{"compound": "SiSn", "space_group": "Imm2, orthorhombic", "method": "GFN1-xTB (tight binding)", "volume [Å³/atom]": 27.0}
{"compound": "Sn5Ge3C4", "space_group": "P3m1, trigonal", "method": "MACE-MPA-0 (machine-learned potential)", "volume [Å³/atom]": 19.4}
{"compound": "W3Al", "space_group": "Pm-3n, cubic", "method": "rVV10", "volume [Å³/atom]": 15.8}
{"compound": "SnPtS2Se2", "space_group": "P3m1, trigonal", "system": "+1.2% uniaxial strain along [1-100]", "method": "PBE+D3(BJ)", "volume [Å³/atom]": 22.0}
{"compound": "SrIn2Ag", "space_group": "P4/mmm, tetragonal", "method": "PET-OMat-S (machine-learned potential)", "volume [Å³/atom]": 26.5}
{"compound": "HgZnSSe", "space_group": "R3m, rhombohedral", "system": "+1% uniaxial strain along [0001]", "method": "Stillinger-Weber (force field)", "volume [Å³/atom]": 24.1}
{"compound": "W2Mo2S7Se", "space_group": "P3m1, trigonal", "system": "-2% biaxial strain in the (0001) plane", "method": "PBE+D3(BJ)", "volume [Å³/atom]": 17.0}
{"compound": "R8 silicon", "system": "+1% biaxial strain in the (0001) plane", "method": "PBEsol", "volume [Å³/atom]": 18.0, "experiment": "unstrained Si (Fd-3m): volume = 20.02 Å³/atom (298 K, diffraction)"}
{"compound": "LuMn6Ge6", "space_group": "P6/mmm, hexagonal", "method": "PBE", "volume [Å³/atom]": 14.4, "experiment": "volume = 14.62 Å³/atom (diffraction)"}
{"compound": "Cu2AuIn", "space_group": "F-43m, cubic", "method": "PET-MAD-S 1.6 (machine-learned potential)", "volume [Å³/atom]": 15.6}
{"compound": "SnGeO4", "space_group": "P-3m1, trigonal", "method": "rVV10", "volume [Å³/atom]": 12.6}
{"compound": "Cu4PbP10", "space_group": "R3m, rhombohedral", "method": "PBEsol", "volume [Å³/atom]": 18.2}
{"compound": "VTaSi2", "space_group": "Pmmm, orthorhombic", "system": "at 20 GPa", "method": "LDA", "volume [Å³/atom]": 12.7}
{"compound": "InGa3Se2S2", "space_group": "P3m1, trigonal", "system": "+1% biaxial strain in the (0001) plane", "method": "PBE+D3(BJ)", "volume [Å³/atom]": 24.6}
{"compound": "ScInN2", "space_group": "R-3m, rhombohedral", "method": "PBE", "volume [Å³/atom]": 12.2}
{"compound": "CoCu3Al3", "space_group": "R3m, rhombohedral", "system": "-1.2% biaxial strain in the (0001) plane", "method": "MACE-MPA-0 (machine-learned potential)", "volume [Å³/atom]": 12.7}